DFT results

formula	symmetry	system	functional	result	observed
orthorhombic Rb$_2$PtO$_2$	Immm, no. 71	-	PBE	magnetization M 0.00 μB/atom	-
ThCo	Cmcm	-	PBE	density 11.67 g/cm³; E$_{compound}$ − E$_{competing}$ phases -104 meV/atom; cohesive energy 6.00 eV atom⁻¹; N(E$_F$) 0.70 per eV per atom	-
monoclinic MgVO$_2$(OH)$_2$	P2$_1$/c, no. 14	-	HSE06	calculated E$_g$^dir 2.64 eV	-
monoclinic UMn$_2$	C2/m, no. 12	-	r2SCAN	density 11.07 g/cm³; E$_{compound}$ − E$_{competing}$ phases 232 meV/atom; cohesive energy 3.82 eV atom⁻¹; N(E$_F$) 1.14 per eV per atom	UMn2 (C15, Fd-3m): density 12.57 g/cm³
rhombohedral NaMgBe$_3$F$_9$	R3, no. 146	-	HSE06	calculated energy gap 9.49 eV	-
tetragonal Li$_2$MoO$_4$	I$\bar{4}$, no. 82	-	HSE06	enthalpy of formation -2.14 eV atom⁻¹	Li2MoO4 (R-3): formation enthalpy -1520 kJ/mol (298.15 K, National Bureau of Standards evaluation of thermochemical measurements)
CoSi2	Pnma	-	r2SCAN	enthalpy of formation -0.13 eV atom⁻¹	CoSi2 (Fm-3m): formation enthalpy -103 kJ/mol
tetragonal Nb$_9$Rh	P4/mmm, no. 123	-	PBE	enthalpy of formation -0.09 eV atom⁻¹	-
trigonal RbAl(SO$_4$)$_2$	P$\bar{3}$, no. 147	-	r²SCAN+rVV10	magnetization M 0.00 μB/atom	-
monoclinic NaCuNiF$_6$	P2$_1$, no. 4	-	r²SCAN+U	density 4.09 g/cm³; E$_{compound}$ − E$_{competing}$ phases 45 meV/atom; N(E$_F$) 0.16 per eV per atom	-
tetragonal VCoGa$_8$	P4/nmm, no. 129	-	r2SCAN	cell volume per atom 17.5 Å^3/atom	-
rhombohedral NaSn	R$\bar{3}$, no. 148	-	r2SCAN	enthalpy of formation -0.24 eV atom⁻¹	NaSn (I41/acd): formation enthalpy -12 kcal/mol (298 K)
Heusler Au$_2$MnAl	-	-	PBE	magnetization M 0.97 μB/atom	saturation moment per atom 1.05 μB (L21, spontaneous magnetisation at 4.2 or 5 K)
Ti8Ru3Si5	I422	-	r2SCAN	density 5.79 g/cm³; E$_{compound}$ − E$_{competing}$ phases 114 meV/atom; cohesive energy 5.72 eV atom⁻¹; N(E$_F$) 0.67 per eV per atom	-
orthorhombic La$_{13}$Tc$_2$Ag$_4$	Immm, no. 71	spin polarisation off	r2SCAN	density 6.70 g/cm³; cohesive energy 4.04 eV atom⁻¹; N(E$_F$) 0.991 per eV per atom	-
CaFe2TeF4	R-3m	-	r²SCAN+U	enthalpy of formation -2.41 eV atom⁻¹	-